DFT results

Calculations on Bi2 Ni1 Zn1 (P3̄m1) with PBE yield a density of 10.05 g/cm³, a mean distance to the nearest neighbour of 2.694 Å, a lattice constant a of 4.484 Å, a lattice constant c of 5.143 Å and a mean distance from the Zn site to its 8 nearest neighbours of 2.874 Å.

Calculations on PbLa2TiO6 (R-3) with PBE yield a density of 6.786 g/cm³, a mean distance to the nearest neighbour of 2.125 Å, a lattice constant a of 6.129 Å, a lattice constant c of 14.19 Å and a mean distance from the Pb site to its 6 nearest neighbours of 2.533 Å.

With PBEsol, we obtain for FeSi-type RuSi (P213) a density of 8.314 g/cm³, a mean distance to the nearest neighbour of 2.380 Å, a lattice constant a of 4.690 Å and a mean distance from the Ru site to its 4 nearest neighbours of 2.404 Å. Experimentally, it has a density of 8.25 g/cm³ (FeSi type) and a = 4.706 Å.

Calculations on ordered Cd₀.₂Hg₀.₈S (R3m) with PBEsol yield a density of 7.033 g/cm³, a mean distance to the nearest neighbour of 2.543 Å, a lattice constant a of 4.158 Å, a lattice constant c of 50.85 Å and a mean distance from the Hg site to its 4 nearest neighbours of 2.548 Å.

With PBE, we obtain for Li2 Nb1 O6 Ta1 (R3) (R3 site ordering, fraction of unlike pairs = 75%) a density of 5.118 g/cm³ and a mean distance to the nearest neighbour of 1.938 Å.

Calculations on cubic CdF₂ with PBEsol yield a density of 6.428 g/cm³, a mean distance to the nearest neighbour of 2.328 Å, a lattice constant a of 5.376 Å and a mean distance from the Cd site to its 8 nearest neighbours of 2.328 Å. When it is measured, the density is 6.33 g/cm³ (298 K) and a = 5.388 Å (cubic).

With PBE, we obtain for Co2 Rh1 (C2/m) a density of 10.00 g/cm³, a mean distance to the nearest neighbour of 2.530 Å, a lattice constant a of 11.10 Å, a lattice constant b of 2.616 Å, a lattice constant c of 5.185 Å and a β of the conventional cell of 103.1 °.

Calculations on Hf3 Mo1 Si4 (Pm) with PBE yield a density of 9.341 g/cm³, a mean distance to the nearest neighbour of 2.567 Å, a lattice constant a of 5.145 Å, a lattice constant b of 3.862 Å, a lattice constant c of 6.656 Å and a β of the conventional cell of 91.24 °.